DFT results

Task: estimate the GGA-PBE result for rhombohedral ordered Ge1.5Si1.5N4 in R3, No. 146 (-0.5% isotropic strain within the (0001) plane).
Answer: lattice strain perpendicular to the (0001) planes 0.237 %

Task: estimate the LDA result for CoIrSi4 in P4/mmm (on the lattice of CoNiSi4).
Answer: calculated energy gap 0.00 eV

Task: estimate the GGA-PBEsol result for orthorhombic SnPbZrHfO6 in Imm2, No. 44.
Answer: E_form -2.58 eV/atom

Q: What does WC give for Al3P2As in I-4m2?
A: The single-crystal elastic constant C13 is 62.53 GPa, the single-crystal elastic constant C33 is 120.8 GPa, the single-crystal elastic constant C44 is 56.41 GPa, the ν_H is 0.275, the Vickers hardness (empirical model) is 6.573 GPa and the polycrystalline longitudinal sound velocity is 7.035 km s⁻¹.

Q: What does MACE-MPA-0 (machine-learned potential) give for TiCuAl2 in P4/mmm?
A: The incompressibility is 127 GPa.

Task: estimate the GGA-PBEsol result for Sc2Nb2CN3 in R-3m (-2% biaxial strain in the (0001) plane).
Answer: lattice strain perpendicular to the (0001) planes 1.348 %

Q: What does PBE+D3 give for Zn7HgSe6Te2 in Amm2 (remark: doubtful: the cell isn't fully relaxed)?
A: The electron effective mass m* is 0.07 m₀.

Task: estimate the GGA-PBE result for hexagonal MoTi2C2Si in P-6m2, No. 187.
Answer: E_form -0.67 eV/atom

Q: What does GGA-PBEsol give for orthorhombic ordered PbMgSe0.5Te1.5 in Pmmm, No. 47?
A: The DOS within ~0.2 eV of E_F is 0.054 states/eV per atom.

Q: What does Tersoff (force field) give for orthorhombic ordered Ge0.875Si0.125 in Pmm2, No. 25 (remark: without LO-TO splitting)?
A: The top zone-centre optical mode is 424 cm-1.

Q: What does GGA-PBEsol give for chalcopyrite zinc silicon arsenide (remark: without LO-TO splitting)?
A: The top zone-centre optical mode is 390 cm-1.

Task: estimate the PET-OMat-S (machine-learned potential) result for Li6NI3 in I4/m (remark: without LO-TO splitting).
Answer: top zone-centre optical mode 584 cm-1

Q: What does RPBE give for tetragonal Cr3Fe3Ga2C2 in P-4m2, No. 115?
A: The calculated energy gap is 0.00 eV.

Task: estimate the WC result for cubic AgCu2Al in F-43m, No. 216 (at 6 gigapascals).
Answer: atomic volume 13.1 A^3/atom

Task: estimate the WC result for hexagonal ThHg2 in P6_3/mmc, No. 194.
Answer: DOS within ~0.2 eV of E_F 0.412 states/eV per atom

Task: estimate the GGA-PBEsol result for HfIrGe2Si2 in C2 (at 5 GPa).
Answer: DOS within ~0.2 eV of E_F 0.479 states/eV per atom

Task: estimate the GGA-PBE result for SnCdZn4O6 in Cm.
Answer: calculated E_g (direct) 1.173 eV

In experiments on unstrained Sb (R-3m), the volume is 30.14 Å³/atom (diffraction).
Q: What does PET-OMAD-S (machine-learned potential) give for A7 antimony (-1% [11-20] uniaxial strain)?
A: The atomic volume is 29.7 A^3/atom.

Task: estimate the PBE+U result for tetragonal AuMnVF6 in P4_2nm, No. 102.
Answer: a 5.109 Å and c lattice constant 10.16 Å

Task: estimate the LDA result for hexagonal AgCu2Sn in P-6m2, No. 187.
Answer: E_form 0.24 eV/atom

Task: estimate the GGA-PBE result for rhombohedral MoSn3S8 in R-3m, No. 166 (-1.2% isotropic strain within the (0001) plane).
Answer: atomic volume 23.5 A^3/atom

Task: estimate the PET-MAD-S 1.6 (machine-learned potential) result for tetragonal AlSn2VO8 in I-4, No. 82.
Answer: lowest zone-centre optic mode frequency (negative when imaginary) 111.6 cm-1

Q: What does GGA-PBEsol give for rhombohedral ordered Sc0.5Ga0.5N in R-3m, No. 166 (-3% [11-20] uniaxial strain)?
A: The c lattice constant is 14.86 Å, the ρ_calc is 5.818 g/cm³, the mean nearest-neighbour distance is 2.118 Å, the shortest bond length from Ga to its first coordination sphere is 2.098 Å, the largest Ga–ligand distance in the first coordination shell is 2.230 Å and the avg. transverse strain ε_T is 0.947 %.

Q: What does r²SCAN give for tetragonal NbWO4 in I-4m2, No. 119?
A: The DOS within ~0.2 eV of E_F is 0.231 states/eV per atom.

Task: estimate the GGA-PBE result for Ag in C2/m (-1.2% biaxial strain in the (001) plane).
Answer: DOS within ~0.2 eV of E_F 0.272 states/eV per atom, mean Fermi velocity ⟨v_F⟩ 13.96 10⁵ m/s, energy difference ΔE with respect to the unstrained lattice 1.817 meV per atom and average in-plane stress (tensile positive) -1.119 GPa

Task: estimate the GGA-PBEsol result for monoclinic HfSn3O8 in Cm, No. 8.
Answer: ρ_calc 6.453 g/cm³, mean nearest-neighbour distance 1.991 Å, a 13.13 Å, lattice constant b 3.957 Å, c lattice constant 6.866 Å and interaxial angle β in the conventional cell 107.0 degrees

Q: What does r²SCAN give for monoclinic ordered IrNi3Ge0.5Si1.5 in Pm, No. 6?
A: The DOS within ~0.4 eV of E_F is 0.390 states/eV per atom.

Q: What does PBEsol+D3 give for H12CuSnN2O6 in P-1 (+3% biaxial strain in the (100) plane, other dimensions held)?
A: The maximum local spin moment is 0.573 μB.

Q: What does GGA-PBE give for CuPt-type In0.5Al0.5P?
A: The atomic volume is 23.5 A^3/atom.

When ZrSe2 (1T, P-3m1) is measured, the band gap is 1.1 eV.
Task: estimate the r²SCAN result for ZrSe2 in P42/nmc.
Answer: calculated energy gap 0.76 eV

Task: estimate the GGA-PBEsol result for tetragonal Fe2Au3Ni3 in P-4m2, No. 115.
Answer: DOS within ~0.2 eV of E_F 1.119 states/eV per atom, DOS spin polarization near E_F -76.79 % and maximum local spin moment 3.169 μB

Q: What does GGA-PBEsol give for orthorhombic HfGe2SiO8 in Pmmm, No. 47 (+0.5% [001] uniaxial strain)?
A: The electron effective mass m* is 0.34 m₀.